Simulation summary

## alpha-PbO, [001] axis strained uniaxially by +1.5%
rev-vdW-DF2 results
volume per atom: 20.7 Å³ per atom
measured: unstrained PbO (P4/nmm): volume = 19.63 Å³/atom (78 K, diffraction)

## tetragonal MgGa2GeN4 [#121]
PET-OMAD-S (machine-learned potential) results
volume per atom: 11.6 Å³ per atom

## BC8 Si, under 6 GPa pressure
SG4 results
volume per atom: 16.7 Å³ per atom
measured: Si (Ia-3) at ambient pressure: volume = 18.26 Å³/atom (diffraction)

## orthorhombic BaSnO2 [#59]
SevenNet-0 (machine-learned potential) results
volume per atom: 25.8 Å³ per atom

## TaTiV2N4 [Pmm2]
optPBE-vdW results
volume per atom: 9.7 Å³ per atom

## LaNi4Ga [Cmmm]
DFT-LDA results
volume per atom: 13.8 Å³ per atom

## orthorhombic TaAl2 [#65]
DFT (PBEsol) results
volume per atom: 15.8 Å³ per atom

## tetragonal WPt3 [#123]
DFT (PBEsol) results
volume per atom: 15.1 Å³ per atom

## rhombohedral Sr2AuAl [#160]
r2SCAN+rVV10 results
volume per atom: 35.3 Å³ per atom

## rhombohedral Ga7PAs5Sb [#160]
DFT (PBEsol) results
volume per atom: 23.1 Å³ per atom

## tetragonal SrPd2P2 [#139]
SevenNet-0 (machine-learned potential) results
volume per atom: 18.0 Å³ per atom
measured: volume = 17.48 Å³/atom (diffraction)

## monoclinic K2Tl3InBr6 [#5]
PET-OMAD-S (machine-learned potential) results
volume per atom: 35.1 Å³ per atom

## hexagonal Mg3CuGa3Ge2 [#189]
r2SCAN+SOC results
volume per atom: 17.3 Å³ per atom

## tetragonal CoGa2Se4 [#121], under biaxial strain of -1.5% in the (001) plane
r2SCAN+rVV10 results
volume per atom: 22.9 Å³ per atom

## LaTi2CoIr [Cmcm]
DFT (PBEsol) results
volume per atom: 18.3 Å³ per atom

## monoclinic Sn2Se3 [#12]
rVV10 results
volume per atom: 27.2 Å³ per atom